Q: What does PBEsol+SOC give for Ca3HfTiMnO9 (P3m1)?
A: The largest on-site spin moment is 2.623 μ_B and the highest atom-resolved orbital moment mL in absolute value is 0.025 μ_B.

Task: estimate the HSE result for UPS (P4/nmm, #129).
Answer: theoretical bandgap energy 0.0 eV
Experiment gives it a band gap of 0 eV (a metal, no gap).